Computed values

Crystal & Space group & Case & Functional & Remark & Electron affinity [eV] & measured \\
\hline
In2Ga2AlAs5 & Cm & (010) surface, 8.2 Å film & LDA & - & 4.24 & - \\
rhombohedral perovskite AlBiO3 (11-20) surface & - & 5.4 Å film & HSE06@PBE & - & 2.43 & - \\
W3SeS5 & - & sheet & rev-vdW-DF2 & doubtful & 4.08 & - \\
orthorhombic-I hafnium oxide (001) surface & - & 15.1 Å film & HSE06@PBE & - & 3.29 & HfO2 (phase not stated): electron affinity = 2.5 eV \\
CaF2 & Pnma & (001) surface, 7.0 Å film & PBE0@PBE & - & 0.72 & - \\
Ge3SSeTe (010) surface & Cm & 8.0 Å film & HSE06@PBE & - & 4.03 & - \\
C2HfSi (11-20) surface & P63mc & 6.6 Å film & LDA & - & 2.91 & - \\
GeS2Se4Sn2 & - & neutral antisite Ge on the Sn sublattice (GeSn) (next to 3 S and 3 Se) in a sheet, 27-atom cell & HSE06 & doubtful & 5.10 & - \\
BrPPt2 & R3m & two-dimensional (2D) nanosheet, 3 layers & PBE & doubtful & 5.19 & - \\
SSe5W3 & - & two-dimensional (2D) nanosheet & BLYP & doubtful & 3.16 & - \\
In3P2Sb (11-20) surface & P3m1 & 4.3 Å film & HSE06 & - & 3.33 & - \\
InB3P2Sb2 & R3m & (11-20) surface, 9.3 Å film & PBE+D3(BJ) & - & 4.28 & - \\
magnesium oxide (MgO) & Fm-3m & (110)-oriented surface, 4.5 Å film & r2SCAN & - & 2.71 & MgO (Fm-3m): electron affinity = 1 eV \\
CsKTe3 (110) surface & Cmc21 & 20.8 Å film & PW91 & - & 3.62 & - \\
1T-SnSe2 & P-3m1 & sheet, 1 layer & PBE+D3(BJ) & - & 5.20 & SnSe2 (P-3m1): electron affinity = 5.18 eV (n-type) \\
ordered Ga0.5Al0.5Sb (11-20) surface & R3m & 4.4 Å film & PBE & - & 3.80 & - \\
BiSbSe3 & R3m & two-dimensional (2D) nanosheet, 2 layers & HSE06 & doubtful & 5.01 & - \\
AlGe2SbSe5 & P3m1 & two-dimensional (2D) nanosheet, 1 layer & rev-vdW-DF2 & doubtful & 4.23 & - \\
Ga2Al2PAs3 & R3m & (11-20) surface, 9.8 Å film & PBEsol & - & 4.42 & - \\
As2In3P (11-20) surface & P3m1 & 6.4 Å film & PBEsol & - & 4.59 & - \\
rock-salt tin selenide (110) surface & - & 8.4 Å film & rev-vdW-DF2 & - & 4.02 & SnSe (orthorhombic (GeS-type, Pnma)): electron affinity = 4.03 eV ((100) face, photoemission plus optical absorption) \\
CdPbSeTe & P3m1 & (11-20) surface, 6.9 Å film & HSEsol & - & 3.26 & - \\
PbS2Sn (11-20) surface & R-3m & 8.4 Å film & PBE & - & 3.39 & - \\
SiGeAsP & - & sheet & RPBE & - & 3.82 & - \\
rock-salt sodium fluoride (001) surface & - & 9.3 Å film & HSE06@PBE & - & 0.91 & - \\
CuPt-ordered GaP0.5As0.5 (11-20) surface & R3m & 8.0 Å film & revPBE & - & 3.82 & - \\
SnGeSe4 & P2/m & sheet, 1 layer & LDA & - & 5.80 & - \\
LaO8TaTi2 (100) surface & I-4m2 & 3.5 Å film & PBE & - & 4.06 & - \\
ordered Si0.5Ge0.5 (001) surface & C2/c & 11.1 Å film, hydrogen-capped & PBEsol & - & 3.74 & - \\
ilmenite lithium niobate (10-11) surface & - & 13.0 Å film & HSE06@PBE & - & 3.02 & LiNbO3 (R3c): electron affinity = 1.5 eV \\
B3 aluminum phosphide (110) surface & - & 9.7 Å film & r2SCAN & - & 4.69 & - \\
baddeleyite (zirconia) & - & (001)-oriented surface, 7.8 Å film & PBE & - & 3.24 & ZrO2 (phase not stated): electron affinity = 2.5 eV \\